First-principles data

Calculations on ZnAg2Mn2O6 (space group R-3, #148) with HSE12s yield a net magnetization of 0.55 μB per atom.
Calculations on Ta2MnAu9 (space group P4/mmm, #123) with optPBE-vdW yield an E_form of 0.18 eV/atom.
With PBEsol, we obtain for CsTlIn2ICl3 (space group P1, #1) (P1-ordered, unlike-pair fraction 45%) a G_H of 5.01 GPa, a VRH-averaged elastic modulus E of 12.99 GPa, a maximum phonon frequency at Γ (simulation cell) of 175.6 1/cm, an energy relative to the Pm ordering of -25.66 meV atom⁻¹, a Poisson's ratio (Hill) of 0.297 and a longitudinal acoustic velocity (polycrystalline average) of 1.893 km s⁻¹.
With HSE06, we obtain for Li2CdSiS2Se2 (space group Fmm2, #42) an electron effective mass m* of 0.24 mₑ.
Calculations on V2GaB (space group P63/mmc) with PET-OMAD-S (machine-learned potential) yield an incompressibility of 152 GPa.
With MS0, we obtain for K8NaLi3Sb4 (space group Imm2, #44) a computed lowest direct band-gap energy E_dir of 1.117 eV.
Calculations on InGa3PAs2Sb (space group P1, #1) with PBEsol yield an E_form of -0.22 eV/atom.
Calculations on HfZrV6Ge4 (space group Amm2, #38) (-2.4% (001) biaxial strain) with HISS (remark: doubtful: the average over energy may be far from the value at the Fermi level itself, and can even change the other way) yield a density of electronic states g(E) within roughly 0.4 eV on either side of the Fermi level of 0.259 states/eV per atom.
With HSE06, we obtain for BaSrScSbO6 (space group R3) an E_form of -2.81 eV/atom.
With PBEsol, we obtain for Al2Ga3N3As2 (space group C2, #5) (+1.5% (001) biaxial strain) (remark: doubtful) an orientationally averaged effective hole mass (harmonic average) of 0.283 mₑ.
With PBEsol, we obtain for ordered Mg0.5Hg0.5S (space group Pmc21, #26) a volume of 23.9 Å3/atom.
Calculations on gray As with rev-vdW-DF2 yield a volume of 22.0 Å3/atom. In experiments on it, the volume is 21.30 Å³/atom (4 K, diffraction).
With HSE06, we obtain for TiTa2Mo5 (space group I4/mmm, #139) (+1.6% uniaxial strain parallel to [110]) a computed bandgap of 0.00 eV.
Calculations on Ta2VSnSe8 (space group P3m1, #156) with rev-vdW-DF2 yield a mass density of 7.053 g/cm³, an average nearest-neighbor distance of 2.610 angstrom, an a of 3.562 angstrom, a cell length c of 24.92 angstrom and an average nearest-neighbor distance at the 6-coordinate Ta site of 2.622 angstrom.
Calculations on CoSnAl2 (space group Cmcm) with r2SCAN+rVV10 yield an E_form of -0.12 eV/atom.
With rVV10, we obtain for CH7Ga3O (space group P-1) a computed lowest direct band-gap energy E_dir of 2.648 eV.